With PBE+D3(BJ), we obtain for TaAsCl (space group #160) (at a pressure of 1 GPa) a cell length a of 3.071 angstrom, a lattice parameter c of 41.66 angstrom, a calculated density of 8.530 g cm⁻³ and a nearest-neighbor distance averaged over all atoms of 2.613 angstrom.

Calculations on ordered Hf0.25Zr0.75Se2 (space group #115) with r²SCAN yield an average electron effective mass of 0.56 mₑ.

Calculations on IrRh (space group #123) with r²SCAN (remark: without LO-TO splitting) yield a highest-frequency Γ mode without LO–TO splitting of 213 cm⁻¹.

In experiments on WSSe (Janus 2H-type monolayer, P3m1), the highest zone-centre phonon is 423 cm⁻¹ (monolayer, 10 K, Raman). Calculations on WSSe (space group #164) (uniaxial [1-100] strain of +1.2%) with PBE+D3(BJ) (remark: without LO-TO splitting) yield a highest-frequency Γ mode without LO–TO splitting of 420 cm⁻¹.